Cu₃Nb₂O₈ in No. 2 / HSE06 hybrid DFT (remark: not the ground state) / calculated gap between filled and empty levels: 2.930 eV / largest spin moment on one atom: 0.761 μB [measured: ordered moment = 0.89 μB (triclinic, polar helicoidal magnetic phase, powder, for Cu, 1.6 K)]
In₅AlN₅As in No. 156, Zn substituting for Al (Zn_Al), 1/4 substitution / HSE06 hybrid DFT (remark: doubtful: the moment doesn't fit the electron count, so bands are partly filled on this k-mesh) / calculated gap between filled and empty levels: 0.000 eV / net spin moment of the cell: 0.500 μB / largest spin moment on one atom: 0.169 μB
In₆PAsSb₄ in No. 1, Te substituting for Sb (Te_Sb) (site 3 of 4), 1/8 substitution / HSE06 hybrid DFT / calculated gap between filled and empty levels: 0.000 eV
iron(III) oxybromide in No. 13, neutral O vacancy defect (Vac_O), 24-atom supercell / HSE06 hybrid DFT / calculated gap between filled and empty levels: 1.098 eV / net spin moment of the cell: 0.000 μB / largest spin moment on one atom: 4.040 μB
AgCuF₆ in No. 149, neutral F vacancy defect (Vac_F), 24-atom supercell / GGA-PBEsol (remark: doubtful: the moment doesn't fit the electron count, so bands are partly filled on this k-mesh) / calculated gap between filled and empty levels: 0.000 eV
La₂Zn₂AsSbO₂ in No. 99 / DFT-LDA / calculated gap between filled and empty levels: 0.117 eV
Ga₂Al₂As₃Sb in No. 156, neutral As vacancy defect (Vac_As) (next to 1 Al and 3 Ga), 32-atom supercell / HSE06 hybrid DFT / calculated gap between filled and empty levels: 0.000 eV
Pb₃Sn₃S₄Se₂ in No. 2, neutral Sn-on-Pb antisite defect (Sn_Pb) (site 1 of 2), 36-atom supercell / vdW-DF-cx (remark: doubtful: the cells may differ in a second way, such as a distortion that only some of them made, so their differences needn't come from the stated change) / calculated gap between filled and empty levels: 0.089 eV
Zr₂Sn₂PtS₁₀ in No. 164, neutral S vacancy defect (Vac_S) (site 2 of 5), 45-atom supercell / rVV10 / calculated gap between filled and empty levels: 0.129 eV
MgZn₂CrN₄ in No. 31, Ga substituting for Zn (Ga_Zn), 1/8 substitution / LC-ωPBE / calculated gap between filled and empty levels: 6.396 eV / net spin moment of the cell: 1 μB / largest spin moment on one atom: 0.874 μB
CsSnGaF₆ in No. 1, neutral F vacancy defect (Vac_F) (site 2 of 6), 27-atom supercell / HISS / calculated gap between filled and empty levels: 2.558 eV / net spin moment of the cell: 1 μB
Pb₂SnSe₂Te in No. 164, neutral Se vacancy defect (Vac_Se), 24-atom supercell / GGA-PBEsol / calculated gap between filled and empty levels: 0.000 eV
tribarium silicate in No. 140, Re substituting for Si (Re_Si), 1/4 substitution / DFT-LDA / calculated gap between filled and empty levels: 0.281 eV
Ga₇AlP₂Sb₆ in No. 160, Sn substituting for Ga (Sn_Ga) (site 1 of 7), x_Sn = 3.57% / HSE06 hybrid DFT / calculated gap between filled and empty levels: 0.000 eV
In2AlAs2Sb in Cm, Te substituting for As (next to 1 Al and 3 In), 1 in 12 / GGA-PBEsol / calculated gap between filled and empty levels: 0.000 eV
Hf₂GeSiO₈ in No. 35, vanadium substituting for Si, 1/4 substitution / GGA-PBEsol / calculated gap between filled and empty levels: 0.273 eV
LaAgInGa in No. 216, Cd substituting for In (Cd_In), x_Cd = 12.5% / HSE06 hybrid DFT / calculated gap between filled and empty levels: 0.000 eV
PNF₂ in No. 36, Ge substituting for N (Ge_N), 1/8 substitution / CAM-B3LYP / calculated gap between filled and empty levels: 4.770 eV / net spin moment of the cell: 1 μB / largest spin moment on one atom: 0.326 μB
In₄NP₃ in No. 25, neutral N-on-P antisite defect (N_P) (site 2 of 2), 32-atom supercell / r²SCAN+SOC / calculated gap between filled and empty levels: 0.000 eV
Ga2Al2AsSb3 in Cm, neutral Al-on-Ga antisite (site 4 of 4), 48-atom cell / HSEsol / calculated gap between filled and empty levels: 0.189 eV
BeCu₂GeTe₄ in No. 82, neutral interstitial F atom (Fᵢ), 40-atom supercell / optPBE-vdW / calculated gap between filled and empty levels: 0.000 eV
ZB indium(III) arsenide / r2SCAN meta-GGA / calculated gap between filled and empty levels: 0.085 eV
Y₆PdNi in No. 26, Sc substituting for Y (Sc_Y) (site 2 of 4), 1/24 substitution / vdW-DF2 / calculated gap between filled and empty levels: 0.000 eV
NaBaHgSb in No. 216, neutral Ba vacancy defect (Vac_Ba), 32-atom supercell / GGA-PBEsol / calculated gap between filled and empty levels: 0.000 eV
Ti₄Pt₄Ge₃Si in No. 160, Cu substituting for Pt (Cu_Pt) (site 4 of 4), 1/12 substitution / r2SCAN meta-GGA / calculated gap between filled and empty levels: 0.000 eV
copper(II) tungstate in No. 14, Nb substituting for W (Nb_W), 1/4 substitution / r²SCAN+D3(BJ) (remark: not the ground state) / calculated gap between filled and empty levels: 0.000 eV
Cd₂Hg₂SeTe₃ in No. 115 / GGA-PBEsol / calculated gap between filled and empty levels: 0.000 eV
RbKSe₅ in No. 8, neutral interstitial H atom (Hᵢ), 28-atom supercell / GGA-PBEsol / calculated gap between filled and empty levels: 0.000 eV
Sc₂TiVO₆ in No. 146, neutral Sc vacancy defect (Va_Sc) (site 2 of 2), 40-atom supercell / revM06 (remark: not the ground state) / calculated gap between filled and empty levels: 1.849 eV / net spin moment of the cell: 9 μB / largest spin moment on one atom: 2.472 μB
potassium tetrafluoroargentate(III) in No. 140 / DD-r²SCANH / calculated gap between filled and empty levels: 6.969 eV
24R-silicon carbide, Pd substituting for Si (Pd_Si) (site 6 of 8), x_Pd = 12.5% / HSE06 hybrid DFT / calculated gap between filled and empty levels: 0.000 eV / largest spin moment on one atom: 0.016 μB
InGaPAs in No. 3, Pb substituting for In (Pb_In) (site 1 of 2), 1/6 substitution / DFT-LDA / calculated gap between filled and empty levels: 0.000 eV